We ran r2SCAN on InCd2LiSe4 in Pmn2_1, no. 31 and found that its shear modulus is 15 GPa and its Young's modulus is 39 GPa. When ilmenite SnMgO3 (wavelength: 213, thickness: 1200, diameter: 40, bias: 3, gap: HSE06, bands: semilocal, electron mobility: 85) is calculated with HSE06, with r2SCAN's spin-orbit correction (remark: with an input set by hand), the calculated band gap in the photodiode is 4.51 eV. We ran LDA on ordered Hf0.5Ti0.5O2 in P2_12_12, no. 18 (compare: mixture) and found that its volume in LDA is 10.86 Å³ per atom and its formation energy in LDA is -3.578 eV per atom. Experiment gives HfTiO4 (orthorhombic alpha-PbO2 type, disordered, Pbcn) a formation enthalpy of -2034 kJ/mol, or -3.513 eV/atom (powder, 298 K, oxide-melt solution calorimetry with tabulated oxide enthalpies). When RuNiSe4 in P2_1/c, no. 14 is calculated with r2SCAN, the volume is 18 Å³ per atom. When a (100)-oriented surface of ZnCu2SiSe2S2 in C2, no. 5 is calculated with r2SCAN+rVV10, the surface energy is 0.6 J/m². When Bi2OS2 in P4/nmm, no. 129 is calculated with AMSET without the carriers' screening of phonons (r2SCAN's bands fitted to HSE06's, with spin-orbit coupling), the mobility of electrons at 600 K by AMSET is 59 cm²/(V s), the peak power factor with electrons at 600 K by AMSET is 17.2 μW/(cm K²), the Seebeck coefficient with 10¹⁹ electrons per cm³ at 600 K by AMSET is -327 μV/K, the peak figure of merit with electrons at 600 K for an assumed lattice is 0.72, the mobility of electrons at 600 K by AMSET along the second-best axis is 89 cm²/(V s) and the rate at which polar phonons scatter electrons in the pure crystal at 600 K is 136.6 per ps. When SnZrTe4 in Cmc2_1, no. 36 is calculated with r2SCAN+rVV10, the lattice thermal conductivity along c at 300 K by the Boltzmann equation in r2SCAN is 2.00 W/(m K), the free path beyond which half of the heat is carried at 300 K by the Boltzmann equation in r2SCAN is 45.8 nm and the share of the heat-carrying phonons' scattering that is by four-phonon collisions at 300 K by the Boltzmann equation in r2SCAN is 5.4 %. When a (100)-oriented surface of W5Ta in Cmmm, no. 65 is calculated with r2SCAN, the work function is 4.8 eV. When chalcopyrite MgGeAs2 is calculated with r2SCAN, the lattice thermal conductivity in its best direction at 300 K by the Boltzmann equation in r2SCAN is 17.16 W/(m K) and the rise in the lattice thermal conductivity in r2SCAN at 300 K with one isotope of each element is 2.3 %. We ran Boltzmann equation in r2SCAN, with Y's mass set to 175 on 2H-YCuO2 in P63/mmc (temperature: 300, mass of: Y, mass: 175.0) and found that its share of the lattice thermal conductivity that is tunnelling between modes at 300 K by the Boltzmann equation in r2SCAN, with one element's mass changed is 0.97 %, its share of the heat-carrying phonons' scattering that is by four-phonon collisions at 300 K by the Boltzmann equation in r2SCAN, with one element's mass changed is 11.2 %, its free path beyond which half of the heat is carried at 300 K by the Boltzmann equation in r2SCAN, with one element's mass changed is 164.3 nm, its lattice thermal conductivity along a at 300 K by the Boltzmann equation in r2SCAN, with one element's mass changed is 19.54 W/(m K), its lattice thermal conductivity along b at 300 K by the Boltzmann equation in r2SCAN, with one element's mass changed is 19.54 W/(m K) and its lattice thermal conductivity along c at 300 K by the Boltzmann equation in r2SCAN, with one element's mass changed is 21.08 W/(m K). We ran HSE06 on BeMgGe2As4 in I-4, no. 82 and found that its calculated band gap is 1.3 eV. We ran r2SCAN on a (010)-oriented surface of HgBaS2 in Pmc2_1, no. 26 and found that its surface energy is 0.5 J/m². When a (10-2)-oriented surface of Sb3AsTe6 in P2_1/m, no. 11 is calculated with r2SCAN+D4, the ionization potential is 4.7 eV. We ran r2SCAN+rVV10 on Sc3LaTe6 in P2_1/m, no. 11 and found that its density is 5.76 g/cm³, its energy above competing phases is 32 meV/atom and its cohesive energy is 4.72 eV/atom. We ran derived from AMSET without the carriers' screening of phonons (r2SCAN's bands fitted to HSE06's, with spin-orbit coupling), and from the phonons' Boltzmann equation (r2SCAN+rVV10) on Ga3AlSe4 in P63mc and found that its peak figure of merit with holes at 600 K for the lattice scaled from 300 K is 0.053. We ran r2SCAN on the (001) surface of Ti2Ni3P3 in Pnma (no spin) and found that its surface energy is 1.5 J/m².